Calculated properties

t-BaSnF₄, 2D form, 1 layer
functional: PBEsol+D3
remark: doubtful: it includes the strain energy of another functional's geometry
formation energy per atom: -3.09 eV atom⁻¹

In₃GaPAs₃ in Pm
functional: r2SCAN
remark: doubtful: it includes the strain energy of another functional's geometry
formation energy per atom: -0.39 eV atom⁻¹

HfWN₂ in P6̄m2
functional: PBE
formation energy per atom: -0.76 eV atom⁻¹

1T-TiSe₂ in P3̄m1, 2D form, 1 layer
functional: PET-OMat-S (machine-learned potential)
remark: doubtful: it includes the strain energy of another functional's geometry
formation energy per atom: -1.11 eV atom⁻¹

Zr₂N₂ClBr in R3m, 2D form, 1 layer
functional: r2SCAN
remark: doubtful: it includes the strain energy of another functional's geometry
formation energy per atom: -2.07 eV atom⁻¹

MoSeTe in P-3m1, sheet, 1 layer
functional: r2SCAN
remark: doubtful: it includes the strain energy of another functional's geometry
formation energy per atom: -0.49 eV atom⁻¹

SrPbGeO₄ in P2₁2₁2₁
functional: PBEsol+D3(BJ)
remark: doubtful: it includes the strain energy of another functional's geometry
formation energy per atom: -2.06 eV atom⁻¹

Sb₂OTe₂ in C2/m, 2D form, 1 layer
functional: SevenNet-l3i5+D3(BJ) (machine-learned potential)
formation energy per atom: -0.34 eV atom⁻¹

corundum-type In₂O₃ in R3̄c
functional: PBEsol+D3(BJ)
formation energy per atom: -1.79 eV atom⁻¹
observed: formation enthalpy = -925.92 kJ/mol (α, 298 K)

Cd3ZnSe4 in P-43m
functional: PET-OMAD-S (machine-learned potential)
formation energy per atom: -0.59 eV atom⁻¹

Hg4S2SeTe in Cm
functional: MACE-MPA-0 (machine-learned potential)
formation energy per atom: -0.15 eV atom⁻¹

InAl₃GaSb₅ in Pm
functional: PET-OMat-S (machine-learned potential)
formation energy per atom: -0.13 eV atom⁻¹

NbWS₄, 2D form
functional: r2SCAN
remark: doubtful: it includes the strain energy of another functional's geometry
formation energy per atom: -1.05 eV atom⁻¹

NaSbO₂ in C2/c
functional: vdW-DF-cx
remark: doubtful: it includes the strain energy of another functional's geometry
formation energy per atom: -1.51 eV atom⁻¹

wurtzite CdSe
functional: PBE+D3(BJ)
remark: doubtful: it includes the strain energy of another functional's geometry
formation energy per atom: -0.55 eV atom⁻¹
observed: formation enthalpy = -142.3 kJ/mol (α, 298.15 K, third law evaluation, transpiration vapour pressure)

Na₂LiN₃O₆ in Imm2
functional: r2SCAN
remark: doubtful: it includes the strain energy of another functional's geometry
formation energy per atom: -0.91 eV atom⁻¹

BaSnS₂ in P2₁/c
functional: LDA
formation energy per atom: -1.54 eV atom⁻¹

Li3Au in Fm-3m
functional: MACE-MPA-0 (machine-learned potential)
formation energy per atom: -0.40 eV atom⁻¹

TaNb₃S₈, 2D form
functional: LDA
remark: doubtful: it includes the strain energy of another functional's geometry
formation energy per atom: -1.16 eV atom⁻¹

δ′-Ti2N in I41/amd
functional: PBEsol
formation energy per atom: -1.47 eV atom⁻¹
observed: Ti2N (P42/mnm): formation enthalpy = -397.4 kJ/mol (handbook value quoted as experimental)

Ga2In2AsSb3 in Cm
functional: PBE
remark: doubtful: it includes the strain energy of another functional's geometry
formation energy per atom: -0.15 eV atom⁻¹

MgO₂ in R3̄m
functional: MACE-MPA-0 (machine-learned potential)
formation energy per atom: -1.80 eV atom⁻¹
observed: MgO2 (Pa-3): formation enthalpy = -148.9 kcal/mol (298 K)

Zn₂SiGeP₄ in I4̄
functional: r2SCAN
remark: doubtful: it includes the strain energy of another functional's geometry
formation energy per atom: -0.34 eV atom⁻¹

La3Y3Ta2O14 in Pm
functional: TPSS
remark: doubtful: it includes the strain energy of another functional's geometry
formation energy per atom: -3.45 eV atom⁻¹

Sn2GeSeTe2 in P3m1
functional: PBE
formation energy per atom: -0.25 eV atom⁻¹

AlGaSbBi in I2₁2₁2₁
functional: PBE
formation energy per atom: -0.06 eV atom⁻¹

TaGe2 in Fddd
functional: PBE
remark: doubtful: it includes the strain energy of another functional's geometry
formation energy per atom: -0.11 eV atom⁻¹

In₅Ga₃O₁₂ in P1
functional: LDA
remark: doubtful: it includes the strain energy of another functional's geometry
formation energy per atom: -1.99 eV atom⁻¹

monoclinic AlNbO4 in C2/m
functional: PBE
remark: doubtful: it includes the strain energy of another functional's geometry
formation energy per atom: -2.81 eV atom⁻¹

BN in P6̄m2
functional: SCAN
remark: doubtful: it includes the strain energy of another functional's geometry
formation energy per atom: -1.45 eV atom⁻¹
observed: BN (phase not stated): formation enthalpy = -254.4 kJ/mol (298 K)

Ge₂C₃ in R3m
functional: PET-OMat-S (machine-learned potential)
remark: doubtful: it includes the strain energy of another functional's geometry
formation energy per atom: 0.79 eV atom⁻¹

TiSnSi₂O₈ in P3m1
functional: PBE
remark: doubtful: it includes the strain energy of another functional's geometry
formation energy per atom: -2.29 eV atom⁻¹